formula & space group & system & theory & remark & volume [Å³ per atom] & measured \\
\hline
ZrGeTe & P4/nmm & - & PBE+D3(BJ) & - & 21 & volume = 21.42 Å³/atom (diffraction) \\
yttrium scandium aluminum nitride YScAlN₃ & Imm2 & - & PET-OMat-S (machine-learned potential) & - & 12 & - \\
TiNbO4 & Pmma & -1.5% uniaxial strain along [010] & DFT (r2SCAN) & - & 18 & - \\
NbSnS2 & P63/mmc & at 4.5 GPa & DFT (r2SCAN) & - & 20 & NbSnS2 (P63/mmc) at ambient pressure: volume = 20.78 Å³/atom (diffraction) \\
Ge₃Si₇ & Cm & uniaxial strain ∥ [100]: +1.2% & PET-OMAD-S (machine-learned potential) & - & 21 & - \\
zinc-blende AlAs & F-43m & -2% biaxial strain in the (001) plane & DFT (r2SCAN) & - & 22 & unstrained AlAs (F-43m): volume = 22.67 Å³/atom (diffraction) \\
lanthanum pyrosilicate & P2₁/m & - & DFT (PBEsol) & - & 15 & La2Si2O7 (P-1): volume = 13.17 Å³/atom (diffraction) \\
Pb₂CGe & P-4m2 & - & PET-OMat-S (machine-learned potential) & - & 26 & - \\
Ga3AlO6 & Cm & -1% biaxial strain in the (001) plane & DFT (PBEsol) & - & 10 & - \\
sodium lead iodide NaPbI₃ & Pm-3m & - & PET-OMat-S (machine-learned potential) & - & 51 & - \\
YAl₃B₂N₆ & P3m1 & - & PET-MAD-S 1.6 (machine-learned potential) & doubtful: it relaxed to a cell whose proportions differ from the given one's by over 8% & 11 & - \\
vanadium molybdenum niobium oxide VMo₂NbO₈ & Pmmm & pressure: 3 GPa & DFT (PBEsol) & doubtful & 11 & - \\